| formula | symmetry | case | method | remark | result | observed |
|---|---|---|---|---|---|---|
| tetradymite-type Sb2SeTe2 | - | - | HSE06+D3(BJ) | - | calculated maximum bandgap in the neighbourhood of the Fermi energy 0.269 eV; calculated energy separation between the highest filled and lowest empty states 0.269 eV | band gap = 0.34 eV (296 K, optical transmission) |
| γ-InSe | R3m | - | SCAN+rVV10 | - | calculated maximum bandgap in the neighbourhood of the Fermi energy 0.656 eV; calculated energy separation between the highest filled and lowest empty states 0.656 eV | band gap = 1.32 eV (rhombohedral, indirect) |
| Al2In3N8Sc3 | #5 | - | r²SCAN+D3(BJ) | - | calculated maximum bandgap in the neighbourhood of the Fermi energy 2.528 eV; calculated energy separation between the highest filled and lowest empty states 2.528 eV | - |
| MoO4Zn | #12 | nitrogen-for-oxygen substitution (site 3 of 5), sublattice concentration 1/16 | HSE06 | - | calculated maximum bandgap in the neighbourhood of the Fermi energy 2.794 eV; calculated energy separation between the highest filled and lowest empty states 2.794 eV; total magnetization of the cell 1 μ_B; max. atomic spin moment ms 0.697 μ_B | MoO4Zn (P2/c): optical gap = 3.17 eV (at an unstated temperature, by optical absorption, on a powder of microcrystals) |
| InGaN2 | Cc | neutral Ga vacancy (site 2 of 2), 32-atom cell | r²SCANh | - | calculated maximum bandgap in the neighbourhood of the Fermi energy 0.786 eV; calculated energy separation between the highest filled and lowest empty states 0.786 eV; total magnetization of the cell 3 μ_B; max. atomic spin moment ms 0.681 μ_B | In0.5Ga0.5N (alloy, wurtzite, P63mc): band gap = 1.75 eV (film, 295 K, optical absorption) |
| 8H-CSi | - | - | WC | - | calculated maximum bandgap in the neighbourhood of the Fermi energy 1.732 eV; calculated energy separation between the highest filled and lowest empty states 1.732 eV | band gap = 2.86 eV (8H, indirect, exciton gap) |
| GeSSe3Zr | #36 | yttrium-for-zirconium substitution, sublattice concentration 1/6 | r²SCAN+rVV10 | - | calculated maximum bandgap in the neighbourhood of the Fermi energy 0.748 eV; calculated energy separation between the highest filled and lowest empty states 0.000 eV | - |
| AuCsTe | #51 | - | HSE06 | - | calculated maximum bandgap in the neighbourhood of the Fermi energy 1.859 eV; calculated energy separation between the highest filled and lowest empty states 1.859 eV | - |
| BaFeLa2S5 | #140 | chromium-for-iron substitution, sublattice concentration 1/4 | HSEsol | - | calculated maximum bandgap in the neighbourhood of the Fermi energy 1.298 eV; calculated energy separation between the highest filled and lowest empty states 1.298 eV; total magnetization of the cell 16 μ_B; max. atomic spin moment ms 3.421 μ_B | - |
| chalcopyrite-type CuN2P | - | - | DSH | - | calculated maximum bandgap in the neighbourhood of the Fermi energy 4.226 eV; calculated energy separation between the highest filled and lowest empty states 4.226 eV | - |
| MoSSe3W | #160 | neutral interstitial sulfur, 24 atoms/cell | HSE06+D3(BJ) | doubtful: the cell, or its vacuum, may be too small for this result | calculated maximum bandgap in the neighbourhood of the Fermi energy 0.391 eV; calculated energy separation between the highest filled and lowest empty states 0.391 eV | - |
| HInO2 | #198 | - | LDA | - | calculated maximum bandgap in the neighbourhood of the Fermi energy 1.677 eV; calculated energy separation between the highest filled and lowest empty states 1.677 eV | HInO2 (phase not stated): band gap = 3.7 eV |